DFT results

SnO (space group Pmn2$_1$, #31), +6.75% shear strain between [100] and [001] by PBEsol+D3 -> calculated lowest direct bandgap 1.983 eV [observed: unstrained SnO (P4/nmm): smallest direct gap = 2.27 eV]
C$_{16}$Cl$_8$N$_2$ (space group P$\bar{1}$, #2) by HSE06+D3(BJ) -> calculated lowest direct bandgap 1.869 eV
Cl (space group Cmce, #64) by r2SCAN+D3(BJ) -> calculated lowest direct bandgap 2.715 eV
Cs$_2$AgCuBr$_6$ (space group I4/mmm, #139), +1% biaxial strain in the (001) plane by hybrid DFT (HSE06) (remark: doubtful) -> calculated lowest direct bandgap 0.548 eV
tetragonal BiOBr by GW (G0W0@PBE) -> calculated lowest direct bandgap 3.764 eV, median photon energy of the optical transitions 6.991 eV [observed: smallest direct gap = 3.0 eV (293 K, optical absorption)]
LaScO3 (space group P2/c) by HISS -> calculated lowest direct bandgap 5.794 eV [observed: LaScO3 (Pnma): band gap = 6.0 eV (onset of optical conductivity)]
C3H9ClSi (space group P21/m) by DFT (LDA) -> calculated lowest direct bandgap 5.494 eV
CsRbAgBi (space group Ama2) by optB88-vdW -> calculated lowest direct bandgap 0.809 eV
LaSiTe$_3$ (space group P$\bar{3}$1m, #162) by rev-vdW-DF2 -> calculated lowest direct bandgap 0.985 eV
alpha-CF4 (space group C2/c), +1% biaxial strain in the (001) plane by r2SCAN+rVV10 -> calculated lowest direct bandgap 10.53 eV
Sr$_2$LiAuO$_4$ (space group P4/mmm, #123) by hybrid DFT (HSE06) -> calculated lowest direct bandgap 3.042 eV
LuHO$_2$ (space group P2$_1$/m, #11), on the lattice of DyHO2 by HSEsol -> calculated lowest direct bandgap 5.273 eV
SrCd$_2$H$_6$ (space group C2/m, #12) by vdW-DF3-opt1 -> calculated lowest direct bandgap 1.862 eV
β′-MoO$_3$ (space group P2$_1$/c, #14), at 4.5 GPa by hybrid DFT (HSE06) -> calculated lowest direct bandgap 3.161 eV [observed: MoO3 (orthorhombic alpha-MoO3, Pnma): smallest direct gap = 3.2 eV (nanostructure, diffuse reflectance spectroscopy)]
Au4B4TeSSe6 (space group P1), on the lattice of Ag4B4TeSSe6 by hybrid DFT (HSE06) -> calculated lowest direct bandgap 1.944 eV
BiF$_3$ (space group P6$_3$/mmc, #194) by HSE03 -> calculated lowest direct bandgap 6.529 eV, direction-averaged hole mass m$_h$ (harmonic mean) 1.603 m0, median photon energy of the optical transitions 8.952 eV